Compound & Symmetry & System & Functional & Remark & Result & measured \\
\hline
Ti3Ta3Si4 & Amm2 & - & PET-OMat-S (machine-learned potential) & - & volume 15.5 Å³/atom & - \\
BrH₄InNa₂O₄ & P4/nmm & - & evGW0@PBEsol & - & computed band gap 6.15 eV & - \\
SmSF & P4/nmm & at 4 GPa & MACE-MPA-0 (machine-learned potential) & - & volume 17.0 Å³/atom & SmSF (P4/nmm) at ambient pressure: volume 17.18 Å³/atom (diffraction) \\
titanite-type CaGe₂O₅ & C2/c & (100) plane strained biaxially by +1.2% & r2SCAN meta-GGA & - & volume 11.7 Å³/atom & unstrained CaGe2O5 (P1): volume 11.28 Å³/atom (diffraction) \\
CH₃Cl₃Sn & Pnma & at 6 gigapascals & rVV10 & - & mean electron effective mass 0.62 m_e & - \\
C15 PuNi2 & Fd-3m & - & optB86b-vdW & - & net magnetic moment 1.68 μB/atom & - \\
FeGa₅Ta & P4/mmm & (001) plane strained biaxially by -2.25% & optPBE-vdW & - & reflectance at 589 nm 50.63 %; refractive index at 589 nm 3.207; extinction coefficient at 589 nm 2.878; refractive index at 193 nm 1.317; extinction coefficient at 193 nm 3.066 & - \\
TaTi₅ & P6̄2m & - & HSE06 hybrid DFT & - & computed band gap 0.00 eV & - \\
Cs2CdAsH & P21/m & - & HSE12s & - & computed band gap 2.00 eV & - \\
O₈Si₃Ti & P2/m & (001) plane strained biaxially by +1% & PBE0 & - & computed smallest direct gap 3.583 eV & - \\
KLiNb₂S₆ & R3 & - & r2SCAN meta-GGA & - & mean electron effective mass 1.24 m_e & - \\
Sn₂Ti & Fddd & - & HSE06 hybrid DFT & - & density of states within about 0.4 eV of the Fermi level 0.472 states/eV per atom & - \\
ZrSc2Pt3Hg3 & Amm2 & - & vdW-DF3-opt1 & doubtful: it includes the strain energy of another functional's geometry & formation energy -0.72 eV/atom & - \\
Al₄CaMg & F4̄3m & - & HSE12s & - & volume 20.2 Å³/atom & - \\
CaMg₂S₃ & C2/m & - & HSE12 & - & computed smallest direct gap 4.899 eV; hole mass (harmonic mean over directions) 0.511 m_e; shear modulus (Hill average) 47.72 GPa; Young's modulus (Hill average) 117.4 GPa; Poisson's ratio (Hill average) 0.230; longitudinal speed of sound in a polycrystal 7.167 km/s & - \\
Bi₂PbSn & Fm3̄m & - & r2SCAN meta-GGA & - & formation energy 0.17 eV/atom & - \\
Al₅InPd₃Ru₃ & Cmm2 & - & DFT (PBEsol) & - & formation energy -0.71 eV/atom & - \\
C6H6N2O2Te & P-1 & +2% biaxial strain in the (001) plane, other dimensions held & DD-r2SCANH & - & computed smallest direct gap 4.391 eV & - \\
SiZr₃ & Pmmn & - & r2SCAN meta-GGA & - & density of states within about 0.2 eV of the Fermi level 0.639 states/eV per atom & - \\
calcium orthostannate & Pbam & (010) plane strained biaxially by +1.5% & rigid-ion Morse (force field) & - & energy relative to the unstrained cell 3.918 meV/atom; mean in-plane stress, positive in tension 3.137 GPa & - \\
Ag₂Cu₂InSc₂Sn & P4̄m2 & - & PET-MAD-S 1.6 (machine-learned potential) & without LO-TO splitting & highest zone-center phonon frequency 226 cm-1 & - \\
InSbSe₂ & C2/c & - & WC & doubtful: it includes the strain energy of another functional's geometry & formation energy -0.25 eV/atom & - \\
AlN & F-43m & - & DFT (PBEsol) & doubtful & hole mass (harmonic mean over directions) 0.649 m_e & - \\
xenon & Im3̄m & sheared by +1.2% between the [001] and [110] axes & r2SCAN meta-GGA & - & mean electron effective mass 0.46 m_e & - \\